Simulation summary

* Ti2RuCu [P4/mmm, No. 123]: DFT-r2SCAN calculated band gap 0.00 eV
* La2YAlO6 [P3m1]: DFT-PBE calculated band gap 2.75 eV
* GaAl2N3 [P3m1, No. 156], +4.5% shear, axes [11-20] and [1-100]: GW (G0W0@LDA) calculated band gap 4.16 eV; vs observed: GaAl2N3 (alloy, P63mc): band gap 4.87 eV (film, optical transmittance and reflectance)
* ZrGeSi2N4O2 [P1, No. 1]: DFT-PBE calculated band gap 3.21 eV
* trigonal Se [P3221], +6.75% shear strain between [1-100] and [0001]: DFT-HSE06 calculated band gap 0.93 eV; vs observed: unstrained Se (P3121): band gap 1.8 eV (298 K)
* ZrS2, nanosheet: PBE0@PBE calculated band gap 2.88 eV
* Ge2BiSbSe5 [R3m]: PBE0 (remark: doubtful: the step to a band edge, which was taken from another method's bands, may not hold here) calculated band gap 0.49 eV
* PdCuSn8 [C222, No. 21]: DFT-PBEsol calculated band gap 0.00 eV
* SnSiO4 [P63mc, No. 186], at the lattice parameters of GeSiO4: LDA+U (remark: doubtful: this method may have relaxed the cell to another structure than the given one) calculated band gap 3.90 eV
* Sr2HfSnO6 [I4/m, No. 87], under biaxial strain of -3% in the (001) plane: HSE06@PBE calculated band gap 6.41 eV
* hexagonal WO3 [P6/mmm, No. 191], P = 8 GPa: SCAN calculated band gap 0.98 eV; vs observed: WO3 (P6/mmm): band gap 2.81 eV (nanostructure, UV-vis diffuse reflectance)
* LiAuRe2O8 [I-4, No. 82]: DFT-HSE06 calculated band gap 2.42 eV
* Cs2TlBiBr6 [Fm-3m], -0.8% biaxial strain in the (001) plane: HSE06@PBE calculated band gap 2.14 eV
* Na3AuI4 [R-3m, No. 166]: DFT-PBEsol calculated band gap 1.34 eV
* K2Ag2SiGeO6 [C2, No. 5]: DFT-HSE06 calculated band gap 2.69 eV
* ZrAl3-type MnPd3, spin polarisation off: PW91 calculated band gap 0.00 eV
* Sc3AlN4 [Cmmm]: GW (G0W0@PBE) calculated band gap 1.20 eV
* SnZnSeTe [Pm, No. 6], -3% biaxial strain parallel to (001), zero out-of-plane strain: DFT-PBEsol calculated band gap 0.00 eV
* LiCaGaAs2 [P3m1, No. 156], under biaxial strain of -3.6% in the (0001) plane: r2SCAN0 calculated band gap 1.58 eV
* iridarsenite (IrAs2): DFT-HSE06 calculated band gap 1.37 eV; vs observed: optical gap 1.0 eV (300 K, direct, approximate)
* GaAl3O6 [Pm, No. 6], +2.4% biaxial strain parallel to (001), zero out-of-plane strain: HSE06@PBE calculated band gap 4.62 eV; vs observed: GaAl3O6 (alloy, R-3c): band gap 7.88 eV (film, XPS energy-loss onset)
* Ge3Si13 [Cm], -1% uniaxial strain along [100]: PBE0@PBE calculated band gap 1.64 eV
* Hf4S5Te3 [Cm, No. 8]: DFT-HSE06 (remark: doubtful: the step to a band edge, which was taken from another method's bands, may not hold here) calculated band gap 0.00 eV
* TlGaBi2 [P4/mmm, No. 123], at the lattice parameters of TlInBi2: DFT-PBEsol calculated band gap 0.00 eV